First-principles data

compound  space group  functional  formation energy [eV/atom]  lab value
Li3W(PO4)2  C2/m  r2SCAN+U  -2.44  -
BiPuLi  No. 194  r²SCAN  -0.70  -
InPdLa₄  No. 15  r²SCAN  -0.48  -
MoTiNiO₆  No. 102  r2SCAN+U  -2.21  -
Pd₈Y₂As  No. 123  r²SCAN  -0.80  -
InNiS₂  No. 9  r²SCAN  -0.54  -
AgInAl4Te8  C2  r2SCAN+rVV10  -0.48  -
AuAgCa₂  No. 11  r²SCAN  -0.59  -
Cr2RuSe4  P-1  r²SCAN  -0.60  -
Ga₂Zn₄Ag  No. 1  r²SCAN  0.08  -
RbH₂PO₃Se  No. 8  r²SCAN  -1.58  -
C₃H₃AgN₂  No. 61  r2SCAN+rVV10  0.13  -
W₂Ta₃Ti₂  No. 12  r²SCAN  0.01  -
Ta₂Cs₄S₁₁  No. 29  r2SCAN+rVV10  -1.14  -
VTa₄B₆  No. 65  r²SCAN  -0.82  -
InZrMgSc  No. 47  r²SCAN  -0.30  -
CoPt  Cmcm  r²SCAN  -0.11  CoPt (P4/mmm): formation enthalpy = -25 kJ/mol (thermochemical compilation)
CeAgGe  P63mc  r²SCAN  -0.65  -
NiPt4Al  Cmmm  r²SCAN  -0.54  -
Al₂Pd₃Ba  No. 191  r²SCAN  -0.80  -
PbNa₃K₃Cl₈  No. 166  r2SCAN+rVV10  -2.04  -
SbAsTe₃  No. 62  r2SCAN+rVV10  -0.04  -
AlGa₁₂Y₄  No. 229  r²SCAN  -0.52  -
PuCe₆O₁₂  No. 148  r2SCAN+U  -3.79  -